DFT results

formula, symmetry, case, functional, remark, result, measured
α-beryllium monoxide, -, applied [11-20]–[0001] shear of +1.8%, DFT-r2SCAN, without LO-TO splitting, highest-frequency Γ mode without LO–TO splitting 891 cm^-1, "unstrained BeO (bromellite, P63mc): highest zone-centre phonon = 1097 cm⁻¹ (Raman)"
Sn2PbSi, P-6m2, -2% strain applied along the [0001] axis, DFT-r2SCAN, -, lowest q = 0 optical phonon frequency ν_opt (minus sign if imaginary) 18.49 cm^-1, -
ordered Rb2Se0.5S2.5, Cm, -, DFT-PBEsol, -, "directionally averaged hole effective mass (harmonic mean) 2.130 m_e; Hill-averaged shear modulus GH 9.58 GPa; E_Hill 24.02 GPa; isotropic Poisson ratio (VRH) 0.253; speed of sound (longitudinal, polycrystalline) 2.975 km/s", -
Rh2CdAu3Zn6, I4mm, -, DFT-PBEsol, -, volume 15 Å^3/atom, -
MgZn2N2, P-3m1, +2% biaxial strain in the (0001) plane, PBEsol+D3, -, elastic strain energy 8.109 meV per atom; avg. in-plane stress (+ = tension) 5.853 GPa, -
Ca2AuZn3, R-3m, -, r2SCAN+SOC, -, heat of formation -0.4 eV/atom, -
CaInSe2, P4/mmm, -, DFT-PBEsol, -, volume 25 Å^3/atom, -
Cs2NaInBr3Cl3, Fmm2, -, DFT-r2SCAN, -, one-third of the trace of the high-frequency dielectric tensor 2.928; direction-averaged n(0) 1.711, -
Ti5Ir4Al, P4/mmm, -, DFT-r2SCAN, -, ρ 11.38 g/cm^3; average nearest-neighbor distance 2.686 angstrom; a-axis length 3.231 angstrom; lattice constant c 14.47 angstrom; average nearest-neighbor distance at the 8-coordinate Ir site 2.696 angstrom, -
TiTaNbIr, F-43m, -, DFT-PBEsol, -, "C44 86.35 GPa; Drude ħω_p (rms average over x, y and z) 5.103 eV; directionally averaged resistivity–mean free path product 9.570 10⁻¹⁶ Ω m²; isotropic Poisson ratio (VRH) 0.315; speed of sound (longitudinal, polycrystalline) 5.140 km/s; transverse elastic wave velocity in the polycrystal 2.671 km/s", -
Nb3Mo3CuAl, R3, -, DFT-HSE06, -, heat of formation 0.0 eV/atom, -
ZrNbGe, P4/nmm, -, MACE-MPA-0 (machine-learned potential), -, volume 19 Å^3/atom, -
Sc2ZnSnO6, R3, -1% uniaxial strain along [0001], DFT-PBEsol, -, lowest q = 0 optical phonon frequency ν_opt (minus sign if imaginary) 115.6 cm^-1; one-third of the trace of the high-frequency dielectric tensor 4.755; direction-averaged n(0) 2.181; ne − no -0.069, -
Ca2YAgSe4, P2/m, -, r2SCAN+D3(BJ)-ATM, -, low-frequency dielectric constant 16, -
CsPbCO3F, P-6m2, "(0001) biaxial strain, ε = +1.5%", DFT-PBEsol, -, calculated bandgap 3.5 eV, unstrained CsPbCO3F (P-6m2): band gap = 4.1 eV (experimental value quoted from Tran et al. 2014)
Ba2GeSe4, P21/m, -, DFT-r2SCAN, -, lowest q = 0 optical phonon frequency ν_opt (minus sign if imaginary) 25.11 cm^-1, -
LaNbSi3, P6_3/mmc, -, DFT-HSE06, -, D(E) averaged from about 0.2 eV below to about 0.2 eV above EF 0.334 states/eV per atom, -
Ag3CuAl2, P3m1, -, DFT-r2SCAN, -, "D(E) averaged from about 0.2 eV below to about 0.2 eV above EF 0.249 states/eV per atom; Drude ħω_p (rms average over x, y and z) 6.457 eV; intraband plasma energy for polarisation parallel to the basal plane 6.184 eV; c-axis Drude plasma frequency 6.971 eV; directionally averaged resistivity–mean free path product 12.98 10⁻¹⁶ Ω m²; ab-plane ρ × λ 13.43 10⁻¹⁶ Ω m²", -
Hg6S5Se, P3m1, -, DFT-r2SCAN, -, lowest q = 0 optical phonon frequency ν_opt (minus sign if imaginary) 15.43 cm^-1, -
ordered TiRhAs0.5P0.5, P-4m2, -, DFT-r2SCAN, without LO-TO splitting, highest-frequency Γ mode without LO–TO splitting 326 cm^-1, -
B-ditantalum pentoxide, C2/c, under 9 GPa pressure, DFT-PBEsol, -, low-frequency dielectric constant 31, Ta2O5 (amorphous) at ambient pressure: static permittivity = 25
HfNb2N, P4/nmm, "(001) biaxial strain, ε = +1%", DFT-PBEsol, -, elastic strain energy 2.768 meV per atom; avg. in-plane stress (+ = tension) 2.982 GPa, -
Pt3Pd3Ag3AlIn2, Cmm2, -, DFT-PBEsol, -, bulk modulus K 164 GPa, -
CoPd5, Cmmm, -, optB88-vdW, -, D(E) averaged from about 0.2 eV below to about 0.2 eV above EF 1.502 states/eV per atom; spin polarization P close to the Fermi level -56.02 %; maximum local spin moment 2.112 μ_B, -